MgO3Zn2, (010) film, thickness ≈ 15 Å, indexed as {110} in the underlying cubic cell, Cd substituted for the outermost Zn; r2SCAN; electron affinity (EA): 4.2 eV
Hf3Ti3NiAl2 in Amm2; PBEsol; ΔEf: -0.3 eV/atom
1T-hafnium disulfide in P-3m1, sheet, 3 layers thick; rev-vdW-DF2; cleaving energy: 0.4 J m-2
HfO2 (hafnium oxide), (100) film, ca. 7 Å thick; HSE06; electron affinity (EA): 1.6 eV
3R-gallium selenide, sheet, 2 layers thick; r2SCAN+D3(BJ); electron affinity (EA): 3.7 eV [lab value: GaSe (phase not stated): electron affinity = 3.35 eV]
HfPt2S6 in P-31m, sheet, 1 layer; PBEsol; mh* (harmonic average over directions): 2.234 m_e
Cs2S3 (dicesium trisulfide) in Cmc2_1, (100) facet, 7.8 Å slab; vdW-DF-C09; electron affinity (EA): 2.0 eV
ordered PtGe0.5Si0.5(100) surface in Pmn2_1, 5.4 Å slab; PET-OMat-S (machine-learned potential); surface formation energy: 1.2 J m-2
CdF6Pt in R-3, substitutional gallium on the cadmium site (Ga_Cd), substitution level 1/4; PBEsol (remark: doubtful); total spin magnetic moment of the cell: 1 Bohr magnetons
ordered TaSe0.5S1.5, sheet; PBEsol; ⟨dNN⟩: 2.476 angstrom; thickness t measured between outermost atomic centres: 3.447 angstrom; a-axis length: 6.642 angstrom; lattice parameter b: 11.55 angstrom; average distance between S and its 3 nearest neighbours: 2.456 angstrom; average distance between Se and its 3 nearest neighbours: 2.600 angstrom
NbP (niobium phosphide) in I4_1md, (100) facet, 6.7 Å slab; PBE; work function: 4.6 eV
YSc2In2N5 in R3m, neutral N vacancy (next to 6 Sc), 30-atom cell; PBE; average outward displacement of the defect's nearest neighbors: 0.120 angstrom; greatest distance moved by any host atom: 0.125 angstrom
S5SeZn6 in P3m1; HSE06@PBE; computed largest gap near EF: 2.514 eV; computed highest occupied to lowest unoccupied eigenvalue gap: 2.514 eV
chalcopyrite silver indium selenide(110) surface in I-42d, 10.7 Å slab; r2SCAN; E_vac − E_VBM: 5.9 eV
ordered SrHf0.5Ti0.5O3 in I4/m; PBEsol; compression modulus: 173 GPa
A15 GaNb3; PBEsol; mean atomic volume: 17 Å³/atom [lab value: volume = 17.21 Å³/atom (diffraction)]
Mo3Se3Tl(0001) surface in P6_3/m, 11.2 Å slab; WC (remark: doubtful: it includes the strain energy of another functional's geometry); surface formation energy: 1.1 J m-2
Pb3SSeTe in P3m1; PBE; Hill shear modulus: 26.37 GPa; Hill-averaged Young's modulus: 66.27 GPa; elastic stiffness constant C11: 78.69 GPa; elastic stiffness constant C12: 24.15 GPa; elastic stiffness constant C13: 34.03 GPa
Ba2O9SrTi3 in Amm2, neutral vacant titanium site (Va_Ti) (site 1 of 3), 30-atom simulation cell, with respect to the elemental phases; r2SCAN (remark: doubtful: it includes the strain energy of another functional's geometry); formation energy: 16.0 eV
C2FTi3 in P-4m2, substitutional nitrogen on the carbon site (N_C), substitution level 1/8; r2SCAN; substitution energy E_sub: -2.0 eV
ordered ZnSe0.5S0.5 in Cm; Stillinger-Weber (force field); mixing energy relative to ZnSe and ZnS in the P63mc structure: 10.62 meV per atom
CdS2SeZn2 in Imm2; PBE+D4 (remark: doubtful: it includes the strain energy of another functional's geometry); ΔEf: -0.7 eV/atom
Ag2AsPbSr2 in P-6m2; PBE; a-axis length: 4.708 angstrom; lattice parameter c: 8.969 angstrom; ρ_calc: 6.491 g/cm^3; ⟨dNN⟩: 2.952 angstrom; minimum distance between any two atoms: 2.718 angstrom
ordered Si0.5Ge0.125Sn0.375 in P2; GFN1-xTB (tight binding) (remark: doubtful: this method may have relaxed the cell to another structure than the given one); Hill shear modulus: 22.10 GPa; Hill-averaged Young's modulus: 59.91 GPa
Si2TaY(010) surface in Pmc2_1, 10.6 Å slab; MACE-MPA-0 (machine-learned potential); surface formation energy: 1.6 J m-2
Hf2N3Nb(001) surface in Immm, 14.2 Å slab; SevenNet-l3i5 (machine-learned potential); surface formation energy: 2.2 J m-2
Al2AsSb in R3m, (11-20) surface, 4.2 Å film; WC; computed band gap: 1.7 eV
NOTa(100) surface in C2/m, 12.4 Å slab; PBE; E_vac − E_VBM: 6.9 eV
Al2CS in R3m, neutral antisite sulfur on the carbon sublattice (S_C), 28-atom simulation cell, with respect to the elemental phases; SCAN (remark: doubtful: it includes the strain energy of another functional's geometry); formation energy: -0.5 eV
NiAl5 in P2/m; PET-OMat-S (machine-learned potential) (remark: without LO-TO splitting); highest Γ-point phonon frequency: 378 cm^-1
rhombohedral boron nitride, sheet, 4 layers thick; LDA (VWN); mh* (harmonic average over directions): 1.093 m_e
AsCd(001) surface in Pbca, 8.0 Å slab; PBEsol; E_vac − E_VBM: 4.7 eV